First-principles data

Q: What does HSE06 hybrid DFT give for CaTaAs<sub>2</sub>F<sub>13</sub> (P1)?
A: The calculated VBM–CBM gap is 5.29 eV.

Task: estimate the r2SCAN meta-GGA result for Eu<sub>2</sub>O<sub>2</sub>I (I4/mmm).
Answer: calculated VBM–CBM gap 0.00 eV

Q: What does HSE06 hybrid DFT give for Cs3SrSnCl7 (I4mm)?
A: The calculated VBM–CBM gap is 2.19 eV.

Task: estimate the r2SCAN meta-GGA result for YBiO<sub>2</sub>Br<sub>2</sub> (Pmma).
Answer: calculated VBM–CBM gap 3.79 eV

Q: What does HSE06 hybrid DFT give for Li<sub>2</sub>PbCl<sub>6</sub> (P-31m)?
A: The calculated VBM–CBM gap is 1.84 eV.

Task: estimate the HSE06 hybrid DFT result for LaAgTe<sub>2</sub> (P3m1).
Answer: calculated VBM–CBM gap 1.90 eV

Task: estimate the HSE06 hybrid DFT result for beta-KBiSe<sub>2</sub>.
Answer: calculated VBM–CBM gap 1.75 eV
Experiment gives it a band gap of 1.09 eV (powder, diffuse reflectance).

Q: What does HSE06 hybrid DFT give for NaBaI<sub>3</sub> (R-3)?
A: The calculated VBM–CBM gap is 4.97 eV.

Q: What does HSE06 hybrid DFT give for Ba<sub>2</sub>SiTe<sub>4</sub> (P2<sub>1</sub>/m)?
A: The calculated VBM–CBM gap is 1.77 eV.

Task: estimate the TASK result for PtSiS (P2<sub>1</sub>3).
Answer: calculated VBM–CBM gap 1.84 eV

Task: estimate the DD-r2SCANH result for Si(HPO3)2 (P-3).
Answer: calculated VBM–CBM gap 10.57 eV

Task: estimate the HSE06 hybrid DFT result for Cu<sub>2</sub>P<sub>2</sub>Cl (P2<sub>1</sub>/c).
Answer: calculated VBM–CBM gap 1.61 eV

Q: What does HSE06 hybrid DFT give for molybdenum(VI) oxide (MoO<sub>3</sub>) (Ama2)?
A: The calculated VBM–CBM gap is 2.77 eV.
In experiments on MoO3 (Pnma), the optical gap is 3.05 eV (approximate).

Q: What does HSE06+D3 give for KLiSb2O6 (R3)?
A: The calculated VBM–CBM gap is 2.63 eV.

Q: What does r2SCAN meta-GGA give for barium peroxide (BaO<sub>2</sub>) (Pnma)?
A: The calculated VBM–CBM gap is 4.02 eV.

Q: What does r2SCAN meta-GGA give for BaCdSiS<sub>4</sub> (Ama2)?
A: The calculated VBM–CBM gap is 3.33 eV.